Computed values

Calculations on FrK2NbO4 (I-42m, tetragonal) (+3% shear strain between [110] and [001]) with r²SCAN yield a theoretical band-gap energy of 4.26 eV.

With r2SCAN+rVV10, we obtain for Ni2SiO4 spinel (+2% biaxial strain in the (001) plane) a theoretical band-gap energy of 2.22 eV.

With PBEsol+SOC, we obtain for CoPtNi3Al3 (P4mm, tetragonal) a theoretical band-gap energy of 0.00 eV.

With HSE, we obtain for Li2HfZr3N6 (Cm) a theoretical band-gap energy of 2.84 eV.

Calculations on In3AlP2Sb2 (P-4m2, tetragonal) with GW (G0W0 from r2SCAN) yield a theoretical band-gap energy of 0.87 eV.

With AM05, we obtain for Mg3ZnIn2P2N8 (P1, triclinic) (on the lattice of Mg3ZnGa2P2N8) a theoretical band-gap energy of 2.38 eV.

Calculations on Hf3Sn2S3Se7 (P3m1, trigonal) with HSE yield a theoretical band-gap energy of 1.26 eV.

With r²SCAN, we obtain for PbGeAs2 (I-42d, tetragonal) (remark: doubtful: the gap is so narrow that the bands may be crossed or inverted) a theoretical band-gap energy of 0.05 eV.

With PBEsol+SOC, we obtain for Co4Zn (I4/m) (spins parallel) a theoretical band-gap energy of 0.00 eV.

Calculations on Mo2FePt9 (P4/mmm, tetragonal) (on the lattice of Cr2FePt9) with BEEF-vdW yield a theoretical band-gap energy of 0.00 eV.

Calculations on K2TlPO4 (Imm2, orthorhombic) with r2SCAN+D3(BJ) yield a theoretical band-gap energy of 4.21 eV.

Calculations on cubic CaSiO3 perovskite (Pm-3m, cubic) (-1.5% biaxial strain in the (001) plane) with GGA-PBEsol yield a theoretical band-gap energy of 4.21 eV.

With r²SCAN, we obtain for Li9NS3 (Pm-3m) a theoretical band-gap energy of 2.91 eV.

Calculations on Ga5Al3P8 (Amm2, orthorhombic) with HSE yield a theoretical band-gap energy of 2.28 eV.

Calculations on KScS2 (C2, monoclinic) (on the lattice of KAlS2) with r2SCAN0 yield a theoretical band-gap energy of 4.12 eV.

With DD-PBE0, we obtain for C2F4 (P21/c, monoclinic) (at 6 GPa) a theoretical band-gap energy of 9.67 eV.

With r²SCAN, we obtain for Zn2Si2P3Sb (C2) a theoretical band-gap energy of 1.17 eV.

Calculations on LaGaSbBi (C2221) with HSE yield a theoretical band-gap energy of 0.00 eV.

Calculations on Sc2Se3 (Fddd) with HSE yield a theoretical band-gap energy of 1.49 eV. In experiments on it, the band gap is 2.13 eV.

With r2SCAN+SOC, we obtain for Pd5Bi (Cmme, orthorhombic) (+1.5% uniaxial strain along [100]) a theoretical band-gap energy of 0.00 eV.

With evGW@r2SCAN, we obtain for CS2 (Cmce, orthorhombic) a theoretical band-gap energy of 6.94 eV.

Calculations on rock-salt CdTe (Fm-3m) (-0.8% uniaxial strain along [001]) with GGA-PBEsol yield a theoretical band-gap energy of 0.00 eV. Measurements on unstrained CdTe (F-43m) find a band gap of 1.56 eV (bulk).

With r²SCAN, we obtain for La2SbO2 (I4/mmm, tetragonal) a theoretical band-gap energy of 0.00 eV. In experiments on La2SbO2 (anti-ThCr2Si2 type tetragonal, I4/mmm), the band gap is 0.17 eV (film, optical absorption).

Calculations on GeSi3C3Sn (P3m1) (-1% uniaxial strain along [0001]) with PBEsol+SOC yield a theoretical band-gap energy of 0.00 eV.

Calculations on an ultrathin sheet of ScGeBiTe4 (+1.5% biaxial strain in its plane) with GLLB-SC yield a theoretical band-gap energy of 1.48 eV.

Calculations on PtNi3Si2 (P-6m2, hexagonal) (at 3 GPa) with TM yield a theoretical band-gap energy of 0.00 eV.

With GGA-PBEsol, we obtain for Pd7Sn3 (C2/m) a theoretical band-gap energy of 0.00 eV.

Calculations on In2B2NAs3 (Amm2, orthorhombic) (at 9 GPa) with BLYP yield a theoretical band-gap energy of 0.00 eV.

With M06-SX, we obtain for V5CoSi2 (P-4m2) a theoretical band-gap energy of 0.00 eV.

Calculations on Gd2TaNbO8 (P2, monoclinic) with GGA-PBEsol yield a theoretical band-gap energy of 3.28 eV.

Calculations on SrRh6Sn3As (P-6m2, hexagonal) (+6.75% shear strain between [11-20] and [1-100]) with v2-sregTM yield a theoretical band-gap energy of 0.00 eV.

Calculations on LaScPtNiZn4 (Amm2, orthorhombic) with r2SCAN+rVV10 yield a theoretical band-gap energy of 0.00 eV.